| Crystal | Symmetry | System | Method | Remark | V/N [Å3/atom] | experiment |
|---|---|---|---|---|---|---|
| PuOF | P4/nmm, #129 | - | PBEsol | - | 14.4 | - |
| Sn2Si5C | P3m1 | - | PBEsol | - | 20.5 | - |
| Na₂ZnSnS₄ | I4̄2m, #121 | - | PET-MAD-S 1.6 (machine-learned potential) | - | 24.8 | - |
| Cd₅ZnSSe₅ | P3m1, #156 | - | LDA | - | 25.5 | - |
| ZnPo | Fm3̄m, #225 | - | r2SCAN | - | 25.8 | ZnPo (F-43m): volume = 31.39 Å³/atom (diffraction) |
| Cd4Mg2SeTe5 | Cm | - | PET-OMAD-S (machine-learned potential) | - | 32.8 | - |
| Ti5Ni3 | P4/mmm | -2.4% biaxial strain in the (001) plane | r2SCAN | - | 14.1 | - |
| CdMg₂S₂Se | R3m, #160 | - | r²SCAN-L | - | 24.5 | - |
| NbSe | P6̄m2, #187 | - | OFR2 | - | 17.6 | - |
| Fe₃Ni | P2/m, #10 | +2% [100] uniaxial strain | PBEsol | - | 11.1 | - |
| CdAs2 | I4122 | +2% biaxial strain in the (110) plane | LDA | - | 24.3 | - |
| chalcopyrite AgAlS₂ | - | (100) biaxial strain, ε = -1% | AM05 | - | 20.7 | unstrained AgAlS2 (I-42d): volume = 20.80 Å³/atom (diffraction) |
| BaSrMgLaTe₄ | P2/m, #10 | - | PET-OMat-S (machine-learned potential) | - | 35.3 | - |
| Hf3Fe2Ni | P4/mmm | - | PET-OMat-S (machine-learned potential) | - | 15.6 | - |
| PbSi₅ | Fmm2, #42 | -1% [100] uniaxial strain | r2SCAN | - | 24.0 | - |
| Mg₂C₃ | Pnnm, #58 | (001) biaxial strain, ε = +1% | PBEsol | - | 12.6 | - |
| LaNiO2 | P4/mmm | +0.8% uniaxial strain along [001] | HSE06 | - | 13.2 | - |
| CaYZn₂Ga₂ | P3̄m1, #164 | - | SevenNet-l3i5 (machine-learned potential) | - | 21.3 | - |
| Sc₄As₂SbSe | P2/m, #10 | (001) biaxial strain, ε = +2.4% | r2SCAN | - | 22.4 | - |
| Cr₂GaN | R3̄m, #166 | - | MACE-MPA-0 (machine-learned potential) | - | 11.0 | - |
| RbTeO4F | P-1 | - | PBEsol | - | 18.9 | - |
| BaSrCaRuO₆ | F4̄3m, #216 | - | MACE-MPA-0 (machine-learned potential) | not the ground state | 14.6 | - |
| RbKSrCr2O8 | R3m | +1.5% biaxial strain in the (0001) plane | SevenNet-0 (machine-learned potential) | - | 16.8 | - |
| Ca₂YSe₃ | P3̄m1, #164 | - | TM | - | 24.8 | - |
| Ba₂Pd₆GeAs | R3̄m, #166 | - | PET-OMat-S (machine-learned potential) | - | 22.4 | - |
| Hg3Zn2STe4 | R3m | - | PET-OMAD-S (machine-learned potential) | - | 30.1 | - |
| YSc₂AlN₄ | Cm, #8 | - | r2SCAN | - | 11.6 | - |
| Mg₄CuZnGa₂ | R3̄m, #166 | - | PBEsol | - | 17.2 | - |
| Mg₂SbN₃ | C2/c, #15 | - | AM05 | - | 13.1 | - |
| Cu7Cd | Fm-3m | at 5 GPa | PBEsol | - | 12.1 | - |
| V₂PtNi₃ | P4/mmm, #123 | - | PET-OMat-S (machine-learned potential) | - | 12.4 | - |
| TiPt2S2Se4 | Cm | - | r²SCAN+D3(BJ) | - | 20.8 | - |